Calculated properties

3R β-CuSCN in R3m by r²SCAN+rVV10 → calculated E_g 2.29 eV [observed: band gap 3.6 eV (beta, hexagonal (rhombohedral), powder, UV-visible absorption)]
CdSb2F8 in C2/m by HSE06 hybrid DFT → calculated E_g 5.42 eV
YScSe3 in Cmcm by r²SCAN+rVV10 → calculated E_g 0.45 eV
cubic In2O3 by HSE06 hybrid DFT → calculated E_g 2.59 eV [observed: band gap 2.8 eV (cubic)]